In experiments on CaIn2O4 (orthorhombic, Pnma), the band gap is 3.88 eV (powder, diffuse reflectance).
Task: estimate the OFR2 result for CaIn2O4 (Cmcm).
Answer: theoretical direct band gap 1.879 eV

Task: estimate the hybrid DFT (HSE06) result for Cu2Ga2STe3 (C2) (+1% biaxial strain in the (001) plane).
Answer: theoretical direct band gap 1.367 eV, strain energy E_s 1.519 meV per atom and average in-plane stress (tensile positive) 0.944 GPa

Task: estimate the hybrid DFT (HSE06) result for BaSrHfS4 (P21/m).
Answer: theoretical direct band gap 3.431 eV

Experiment gives Cu2 Ga1 In1 S2 Se2 (alloy, I-42d) a band gap of 1.56 eV (nanostructure, 295 K, optical absorption).
Q: What does r2SCAN+D3(BJ)-ATM give for Cu2 Ga1 In1 S2 Se2 (Fmm2)?
A: The theoretical direct band gap is 0.382 eV.

Task: estimate the LC-ωPBE result for Hg6 S5 Te1 (P3m1).
Answer: theoretical direct band gap 3.719 eV

In the lab, PbSnO3 (Fd-3m) at ambient pressure shows a band gap of 2.8 eV (powder, UV-vis diffuse reflectance).
Task: estimate the hybrid DFT (HSE06) result for PbSnO3 (R-3) (at 3 GPa).
Answer: theoretical direct band gap 4.176 eV

Q: What does DFT (r2SCAN) give for Al4 As2 P1 Sb1 (I-4)?
A: The theoretical direct band gap is 1.453 eV.

As measured, unstrained SrS (NaCl structure, Fm-3m) has a smallest direct gap of 4.83 eV (2 K, at X).
Q: What does rSCAN give for NaCl-type strontium monosulfide (+1.6% [111] uniaxial strain, lateral dimensions fixed)?
A: The theoretical direct band gap is 3.397 eV.

Task: estimate the GW (G0W0@r2SCAN) result for Mg2 O3 Zn1 (P-6m2) (+2% (0001) biaxial strain, out-of-plane dimension fixed).
Answer: theoretical direct band gap 4.440 eV

Q: What does optB88-vdW give for MgAl2O4 spinel (Fd-3m) (-0.8% biaxial strain in the (111) plane)?
A: The theoretical direct band gap is 5.673 eV.

Task: estimate the HISS+SOC result for Au1 Cl3 Cs1 K3 (Pm-3m) ((111)-plane biaxial strain: +1.5%).
Answer: theoretical direct band gap 4.517 eV

Task: estimate the DFT (r2SCAN) result for Bi1 Cu1 S4 Zr1 (Imma) (under 2 GPa pressure).
Answer: theoretical direct band gap 0.523 eV

Q: What does r2SCAN+SOC give for Hf1 S1 Se3 Sn1 (Cm)?
A: The theoretical direct band gap is 1.339 eV.

Experimentally, unstrained Ga1 In1 S3 (P61) has a band gap of 2.73 eV (imaging spectroscopic ellipsometry).
Q: What does MS-B86bl give for Ga1 In1 S3 (Cmc2_1) ((010)-plane biaxial strain: +1.5%)?
A: The theoretical direct band gap is 2.069 eV.

Q: What does HSE06+D3(BJ) give for BSe (boron monoselenide) (R-3m) ((0001)-plane biaxial strain: +1%)?
A: The theoretical direct band gap is 3.851 eV.

As measured, unstrained Zr3N4 (cubic (c-Zr3N4), I-43d) has a band gap of 1.6 eV.
Q: What does evGW0@r2SCAN give for Zr3N4 (trizirconium tetranitride) (R-3m) (+1.6% (0001) biaxial strain, out-of-plane dimension fixed)?
A: The theoretical direct band gap is 1.654 eV.

Task: estimate the DFT (LDA) result for YGaOSe2 (P4/nmm).
Answer: theoretical direct band gap 0.592 eV

Q: What does hybrid DFT (HSE06) give for InGaY4P6 (Cm)?
A: The theoretical direct band gap is 0.422 eV and the reciprocal of the direction-averaged inverse hole effective mass is 0.238 m0.

Q: What does mBJ give for As1 B4 P2 Sb1 (Amm2) (under 7.5 GPa pressure)?
A: The theoretical direct band gap is 1.194 eV.

Q: What does DFT-PBEsol give for Cd1 Cs1 P1 (P6_3/mmc)?
A: The theoretical direct band gap is 0.345 eV.

Q: What does SCAN give for In1 N3 Sc1 Y1 (Imm2)?
A: The theoretical direct band gap is 1.987 eV.

Q: What does TASK give for Bi2 O7 Sr2 (Imma) ((010)-plane biaxial strain: -0.5%)?
A: The theoretical direct band gap is 1.624 eV.

Task: estimate the DFT-PBEsol result for Ir1 Li1 Se2 (R-3m) ((11-20)-plane biaxial strain: +3%).
Answer: theoretical direct band gap 0.755 eV

Q: What does HSE06+D3 give for AgBO2 (C2/c)?
A: The theoretical direct band gap is 3.276 eV.